Benchmark for beta-RbMnCl3·2H2O

Volume. Calculations give 16.25 Å³/atom with r²SCAN+U. Measurements give 16.31 Å³/atom (diffraction).

Density. Calculations give 2.63 g/cm³ with r²SCAN+U. Measurements give 2.62 g/cm³ (β, X-ray density), 2.61 g/cm³ (β, calculated from unit cell, X-ray density) and 2.6 g/cm³ (β, 293 K, flotation).